Computed values

Li2O6TaV (R3) | PBEsol | lattice constant a 5.047 Å | lattice constant c 13.49 Å | density 5.719 g/cm³ | mean distance to the nearest neighbour 1.858 Å
Sr2ZrRuO6 (P4/mbm), +2% uniaxial strain along [110] | LDA | lattice constant a 5.563 Å | lattice constant c 8.064 Å | density 6.171 g/cm³ | mean distance to the nearest neighbour 2.102 Å | shortest distance from Zr to its first shell of neighbours 2.031 Å | longest distance from Zr to its first shell of neighbours 2.068 Å
GeHfMn (P-62m), +0.75% [0001] uniaxial strain | PBEsol | lattice constant a 6.516 Å | lattice constant c 3.795 Å | density 10.93 g/cm³ | mean distance to the nearest neighbour 2.560 Å | shortest distance from Mn to its first shell of neighbours 2.453 Å | longest distance from Mn to its first shell of neighbours 3.029 Å; vs observed: unstrained GeHfMn (P-62m): a = 6.699, c = 3.803 Å
Ge2SSe (C2/m) | PBEsol | lattice constant a 12.78 Å | lattice constant b 3.852 Å | lattice constant c 6.666 Å | density 5.268 g/cm³ | mean distance to the nearest neighbour 2.704 Å | β of the conventional cell 99.95 °